half-Heusler lithium zinc nitride | HSE06 | calculated Eg 1.95 eV [experiment: band gap = 1.98 eV (photoacoustic spectroscopy)]
AuPO₃ in C2/c, No. 15 | r2SCAN+rVV10 | heat of formation -1.52 eV/atom
Ir3Be2Al in P-3m1, (11-20) surface | r2SCAN | E_vac − EF 5.06 eV
YAu₃ in I4/mmm, No. 139 | r2SCAN | cell volume per atom 19.9 Å³ per atom
Cr₆C₅N in P-62m, No. 189 | r2SCAN | cell volume per atom 8.1 Å³ per atom
In3BO6 in Pnma | HSE06 | calculated Eg 3.20 eV
CaMgTeSe in P21/m | an optimally tuned hybrid (PBE-based, with a spin-orbit correction) | calculated difference between the minimum direct gap and the fundamental gap with the optimally tuned hybrid functional 0.03 eV
Nd₃Fe₅O₁₂ garnet | r2SCAN+U | modulus of rigidity 74 GPa | elastic modulus 192 GPa
ordered ThTe₀.₅Se₁.₅ in Pmn2₁, No. 31 | r2SCAN+rVV10 | density 8.58 g/cm^3 | decomposition energy ΔEd (compound minus competing phases) 18 meV atom⁻¹ | cohesive energy Ec 5.79 eV/atom
Co₂NbGa in Fm-3m, No. 225, (111) facet | r2SCAN | E_vac − EF 4.75 eV
Sr₃Ce₄O₉ in C2/m, No. 12 | r2SCAN | heat of formation -3.37 eV/atom
AgHfTi₂S₆ in P-31m, No. 162, (0001) facet, slab: large | r2SCAN | F adsorption energy (r2SCAN) 0.12 eV
Ca₂PbZrO₆ in R3, No. 146, point defect V_O⁰, in the oxygen-rich limit | r2SCAN | energy of formation 2.54 eV
Rb₂Ba₃Sr₈Te₁₂ in R-3m, No. 166 | vdW-DF-cx | net magnetic moment μ 0.00 μ_B/atom
LiLuHf₄Zr₁₅O₃₉ in P1, No. 1, (010) facet | r2SCAN (remark: may be polar) | surface energy per unit area 1.30 J m-2
Tb₅Ag₂Sb in Fmmm, No. 69 | r2SCAN+rVV10 (remark: 4f moments left out; the magnetic order is undecided) | net magnetic moment μ 0.17 μ_B/atom
Sr₂Zn₃O₅ in Immm, No. 71 | r2SCAN | heat of formation -2.10 eV/atom
Hg₅In₂Te₈ in I-4m2, No. 119 | r2SCAN+rVV10 | heat of formation -0.27 eV/atom
GaBrCl₂ in Fddd, No. 70 | r2SCAN+rVV10 | electron effective mass 1.41 m₀
Si₁₇O₆N₁₄ in P2₁, No. 4 | r2SCAN | heat of formation -1.57 eV/atom
calcium ferrite in Pnma, No. 62 | a learned potential, on slabs that it relaxed and DFT didn't | average surface energy of the equilibrium crystal shape from slabs relaxed with a machine-learned potential rather than DFT 1.47 J m-2 | fractional contribution of the dominant facet family to the Wulff surface area, using MLFF-relaxed rather than DFT-relaxed slabs 35 % | Wulff shape flatness (MLIP-relaxed slabs, no DFT relaxation) 1.14 | Wulff shape elongation (MLIP-relaxed slabs, no DFT relaxation) 1.01 | Wulff particle sphericity Ψ (surface slabs relaxed by a machine-learning force field, not DFT) 0.95
TiNb₁₀VB₂₄ in P-6m2, No. 187, compare: mixture | PBEsol | PBEsol equilibrium volume 8.93 Å³ per atom | E_form at the PBEsol level -0.813 eV/atom | maximum local magnetic moment (PBEsol) 0.00 μB
Zn₂O(SeO₃) in P2₁3, No. 198 | HSE06 | calculated minimum direct band gap 4.94 eV
ScTiN in Cmmm, No. 65 | r2SCAN | heat of formation -1.36 eV/atom